Calculated properties

1. Ga<sub>4</sub>PAsSb<sub>2</sub> [Pmm2, orthorhombic]: DFT-PBEsol bulk modulus B<sub>0</sub> 63 GPa
2. antimony sulfobromide [P3m1, trigonal]: r2SCAN+D3(BJ) mass density 4.609 g/cm³, average nearest-neighbor distance 2.767 Å, cell parameter a 3.933 Å, unit-cell edge length c 6.285 Å, mean distance between the antimony site and the 3 closest atoms 2.657 Å; vs lab value: SbSBr (Pnma): density = 4.94 g/cm³ (298 K, X-ray)
3. In<sub>2</sub>BiSbSe<sub>4</sub>Te<sub>2</sub> [Cm, monoclinic]: r2SCAN+D3(BJ) mean nearest-neighbour (NN) distance of antimony for a coordination number of 6 3.000 Å, mean nearest-neighbour (NN) distance of bismuth for a coordination number of 6 3.029 Å
4. Sc<sub>2</sub>Pd<sub>2</sub>LiAu intermetallic [Amm2, orthorhombic]: r2SCAN+SOC average DOS within approximately ±0.2 eV of the Fermi level 0.611 states/eV per atom
5. RbKAu2SeS [Amm2], -1% biaxial strain in the (001) plane: DFT-PBEsol average volume per atom 29 Å³/atom
6. CaZn4Te5 [I-4m2]: DFT-r2SCAN average volume per atom 31 Å³/atom
7. Ta<sub>2</sub>AlC MAX phase [P6<sub>3</sub>/mmc, hexagonal]: SevenNet-0 (machine-learned potential) ΔH<sub>f</sub> -0.6 eV atom⁻¹
8. potassium gallium hydride (K<sub>2</sub>GaH<sub>5</sub>) [P4/mmm, tetragonal]: N12 static k value 15
9. aluminum gallium nitride (AlGaN<sub>2</sub>) [R3m, rhombohedral], +0.8% biaxial strain in the (0001) plane: PET-OMAD-S+D3(BJ) (machine-learned potential) energy relative to the unstrained structure 1.921 meV/atom, average in-plane stress (σ<sub>xx</sub> + σ<sub>yy</sub>)/2 (tensile > 0) 3.516 GPa
10. CuNb<sub>2</sub>S<sub>5</sub>O [P1, triclinic], +1.5% uniaxial strain along [010]: PET-OMAD-S (machine-learned potential) frequency of the lowest Γ-point optical mode (negative values denote imaginary frequencies) 83.23 cm^-1
11. strontium ruthenium oxide (SrRu<sub>2</sub>O<sub>6</sub>) [P-31m, trigonal], -1.6% biaxial strain in the (10-10) plane: GAM (remark: without LO-TO splitting) highest phonon wavenumber at q = 0 (without LO–TO splitting) 625 cm^-1; vs lab value: unstrained SrRu2O6 (layered hexagonal, Ru honeycomb, P-31m): highest zone-centre phonon = 632.5 cm⁻¹ (powder, 300 K, polarized Raman)
12. cesium potassium lithium chloride (CsKLi<sub>2</sub>Cl<sub>4</sub>) [Cmmm, orthorhombic]: DFT-r2SCAN (remark: doubtful) hole eff. mass (directional harmonic avg.) 1.529 m0